Computed values

Formula & Symmetry & System & expt. & Theory & Remark & Result \\
\hline
tetragonal CsCuCoS2 & I-4m2, #119 & - & - & GGA-PBEsol & - & lattice constant a 3.834 Å; lattice constant c 13.82 Å; density 5.225 g/cm³; mean distance to the nearest neighbour 2.535 Å; shortest distance between two atoms 2.298 Å \\
SrTiF6 & R-3m & - & - & PET-MAD-S 1.6+D3(BJ) (machine-learned potential) & without LO-TO splitting & top optical phonon 633 cm⁻¹ \\
monoclinic PbSnSTe & P2_1/m, #11 & (110) face, film 11.0 angstroms in thickness & - & TM & doubtful: it includes the strain energy of another functional's geometry & surface energy 0.29 J/m² \\
monoclinic HfW3C4 & C2/m, #12 & (010) face, film 4.7 angstroms in thickness & - & HSE & - & calculated band gap 0.00 eV \\
CsSnFBr2 & P21/m & (010) surface, 6.6 Å film & - & r2SCAN+D3(BJ)+SOC & doubtful: the cells may differ in a second way, such as a distortion that only some of them made, so their differences needn't come from the stated change & calculated band gap 3.63 eV \\
cubic PtPS & P2_13, #198 & (001) face, film 5.8 angstroms in thickness & - & TM & - & work function 4.91 eV \\
Mg5Pt6In & Immm & - & - & r2SCAN+rVV10 & doubtful: it includes the strain energy of another functional's geometry & energy of formation -0.86 eV per atom \\
orthorhombic TaCoTe5 & Cmcm, #63 & 2D slab, 1-layer & - & r2SCAN+rVV10 & - & work function 5.06 eV \\
monoclinic PdP2S6 & C2, #5 & 2D slab, 1-layer & - & r²SCAN & doubtful: it includes the strain energy of another functional's geometry & energy of formation -0.25 eV per atom \\
monoclinic Mg2Pd2Ga3 & C2/m, #12 & (001) face, film 18.6 angstroms in thickness & - & GGA-PBEsol & - & density of states within about 0.2 eV of the Fermi level 0.342 states/eV per atom \\
orthorhombic FrGaP & Immm, #71 & (100) face, film 7.7 angstroms in thickness & - & r2SCAN+SOC & - & electron affinity 2.33 eV \\
tetragonal Sc4CdGa11 & P4/mmm, #123 & middle one of the dopant pairs & - & HSEsol & - & density of states within about 0.4 eV of the Fermi level 0.290 states/eV per atom \\
monoclinic Zr5N5O2 & C2/m, #12 & neutral oxygen vacancy, 36-atom supercell, elemental reference states & - & GGA-PBEsol & - & defect formation energy 5.93 eV \\
monoclinic CuTaO3 & C2/m, #12 & sulfur substitutional on oxygen (next to 1 Cu and 2 Ta), 4.17% S doping & undoped CuTaO3 (R-3c): band gap = 2.23 eV (powder, diffuse reflectance) & PBEsol0+SOC & - & calculated widest gap near the Fermi level 3.342 eV; calculated gap between filled and empty levels 3.342 eV \\
tetragonal Ba2AgGa4Ge3 & P-4m2, #115 & neutral barium vacancy, 30-atom supercell, elemental reference states & - & optB88-vdW & doubtful: it includes the strain energy of another functional's geometry & defect formation energy 2.92 eV \\
orthorhombic Al10Ge2O19 & Cmc2_1, #36 & phosphorus substitutional on oxygen (site 15 of 15), sublattice concentration 1/38 & - & r²SCAN & - & largest spin moment on one atom 0.399 μB \\
chalcopyrite MgSiAs2 & - & antimony substitutional on silicon, sublattice concentration 1/16 & - & r²SCAN & - & substitution energy 1.68 eV \\
tetragonal Rb2MnBr4 & I4/mmm, #139 & chlorine substitutional on bromine (next to 1 Mn), sublattice concentration 1/16 & - & r²SCAN & - & lattice constant a 5.333 Å; lattice constant c 16.88 Å; mean distance from the doped site to its nearest neighbour 2.481 Å; change in volume per atom -0.540 % \\
orthorhombic Sc2Te3 & Fddd, #70 & (001) face, film 18.2 angstroms in thickness & - & GGA-PBEsol & - & surface energy 0.41 J/m² \\
tetragonal Ge2C & I4_1/amd, #141 & neutral interstitial oxygen, 30-atom simulation cell, C-rich chemical potentials & - & GGA-PBEsol & - & defect formation energy -1.87 eV \\
rhombohedral BaSrPtZn & R3m, #160 & - & - & SevenNet-0 (machine-learned potential) & - & lowest optical phonon at the zone centre (negative if imaginary) 43.91 cm⁻¹ \\
tetragonal Sc5IrZn4 & P4/mmm, #123 & manganese substitutional on scandium (site 1 of 3), sublattice concentration 1/20 & - & r²SCAN & - & lattice constant a 3.280 Å; lattice constant c 16.60 Å; mean distance from the doped site to its 8 nearest neighbours 2.716 Å; change in volume per atom -1.137 % \\
ZrNbRuC & P-6m2 & Ta substituting for Nb, 1 in 8 & - & r²SCAN & - & density of states within about 0.4 eV of the Fermi level 0.593 states/eV per atom \\
TaNb5W2 & I4/mmm & (100) surface, 4.6 Å film & - & HISS & - & work function 4.65 eV \\